We ran HSE06 on CaLu2Hf4N4S6 (space group Pm) (no spin) and found that its theoretical smallest direct band-gap energy Eg,dir is 1.41 eV and its mass per unit volume is 7.37 g/cm³.

We ran HSE06 on CuW₃TeI₅ (space group P-1) and found that its theoretical smallest direct band-gap energy Eg,dir is 2.34 eV.

Experimentally, TlInS2 (layered, C2/c) has a smallest direct gap of 2.58 eV (10 K, absorption and reflection spectroscopy). We ran HSE06 on TlInS₂ (space group R-3m) and found that its theoretical smallest direct band-gap energy Eg,dir is 1.75 eV.

We ran HSE06 on HBO₂ (space group R3) and found that its theoretical smallest direct band-gap energy Eg,dir is 8.66 eV.

When CsSnBi (space group P6₃mc) is calculated with HSE06, the theoretical smallest direct band-gap energy Eg,dir is 0.34 eV, the mass per unit volume is 5.80 g/cm³ and the energy relative to the most stable decomposition products is 10 meV per atom.

We ran HSE06 on CsSbBr₆ (space group C2/c) and found that its theoretical smallest direct band-gap energy Eg,dir is 2.05 eV.

We ran HSE06 on MgSiF6 (space group R-3) and found that its theoretical smallest direct band-gap energy Eg,dir is 10.11 eV, its mass per unit volume is 2.89 g/cm³ and its energy relative to the most stable decomposition products is -41 meV per atom.

We ran HSE06 on KAs₄O₆I (space group P6/mmm) and found that its theoretical smallest direct band-gap energy Eg,dir is 4.19 eV.

When NaTaSe₂ (space group P6₃/mmc) is calculated with HSE06, the theoretical smallest direct band-gap energy Eg,dir is 1.65 eV.

When KNbMoO6 (space group Pm) is calculated with r2SCAN, the theoretical smallest direct band-gap energy Eg,dir is 2.26 eV.

We ran r2SCAN on KTlSe2 (space group I4/mcm) and found that its theoretical smallest direct band-gap energy Eg,dir is 1.55 eV.

We ran HSE06 on CuNiF₆ (space group P-1) and found that its theoretical smallest direct band-gap energy Eg,dir is 2.12 eV and its mass per unit volume is 4.40 g/cm³.

When BaCu2S2 (Pnma) is measured, the band gap is 2.3 eV (α). When α-BaCu₂S₂ is calculated with HSE06, the theoretical smallest direct band-gap energy Eg,dir is 2.07 eV.

When Ca₂Zr₅O₁₂ (space group P1) is calculated with HSE06, the theoretical smallest direct band-gap energy Eg,dir is 5.45 eV.

When InAlO₃ (space group C2/m) is calculated with HSE06, the theoretical smallest direct band-gap energy Eg,dir is 4.45 eV.

We ran HSE06 on TlSrF₅ (space group P4/mmm) and found that its theoretical smallest direct band-gap energy Eg,dir is 3.52 eV.